| Formula | Symmetry | System | Method | Remark | Result | lab value |
|---|---|---|---|---|---|---|
| HCdOF | Pnma, #62 | - | DFT (r2SCAN) | - | volume 12.0 Å³ per atom | - |
| lead mercury zinc telluride (PbHg2ZnTe4) | P3m1, #156 | - | r2SCAN+SOC | - | volume 36.0 Å³ per atom | - |
| Mg-Ni-Cu-Zn compound MgNiCuZn | F-43m, #216 | under an applied pressure of 10 GPa | DFT (PBEsol) | without LO-TO splitting | top optical phonon 349 cm⁻¹ | - |
| gallium aluminum arsenide (Ga2Al3As5) | C2, #5 | - | DD-RSH-CAM | - | computed band gap 2.07 eV | - |
| cesium rubidium technetium oxide (CsRb2TcO4) | I-4, #82 | - | HISS | - | mean electron mass 1.37 electron masses | - |
| Bi2S2Se | R-3m | - | HSE06+D3(BJ) | without LO-TO splitting | top optical phonon 273 cm⁻¹ | - |
| SnGe3Si6 | Imm2, #44 | +3% biaxial strain in (100), no Poisson relaxation | GFN1-xTB (tight binding) | - | lowest optical phonon at the zone centre (negative if imaginary) 47.76 cm⁻¹ | - |
| potassium magnesium hafnium telluride (K2MgHfTe4) | I-42m, #121 | - | WC | - | volume 33.2 Å³ per atom | - |
| SrCO3 | R3m, #160 | (11-20) in-plane biaxial strain of -1.5% | DFT (r2SCAN) | - | energy relative to the unstrained cell 2.634 meV/atom; mean in-plane stress, positive in tension -1.885 GPa | - |
| SiGe | P6_3mc, #186 | (10-10) in-plane biaxial strain of +0.5% | Tersoff (force field) | without LO-TO splitting | top optical phonon 445 cm⁻¹ | Si0.5Ge0.5 (diamond-type random alloy, Fd-3m): highest zone-centre phonon 490 cm⁻¹ (film, 300 K, Raman scattering) |
| manganese oxide (MnO) | P4_2/mmc, #131 | - | DFT (r2SCAN) | not the ground state | volume 11.8 Å³ per atom | MnO (Fm-3m): volume 10.96 Å³/atom (diffraction) |
| LaAgAu2 | I4/mmm | on the lattice of LaRhAu2 | vdW-DF-C09 | - | density of states within about 0.2 eV of the Fermi level 0.618 states/eV per atom; mean Fermi velocity 4.670 10⁵ m/s | - |